LiCu2Si (space group Fm-3m), (110) surface, 8.0 Å film by DFT-HSE06 -> theoretical band gap 0.0 eV
ordered Ta₂.₅Nb₁.₅N₃ (space group No. 12) by DFT-PBEsol -> theoretical band gap 0.0 eV
W₃S₇O₂ (space group No. 65) by DFT-HSE06 -> theoretical band gap 0.0 eV
LiAlSe₂ (space group No. 122) by PBEsol0 -> theoretical band gap 4.5 eV; vs experiment: LiAlSe2 (Pna21): band gap = 3.6 eV (powder, optical band gap)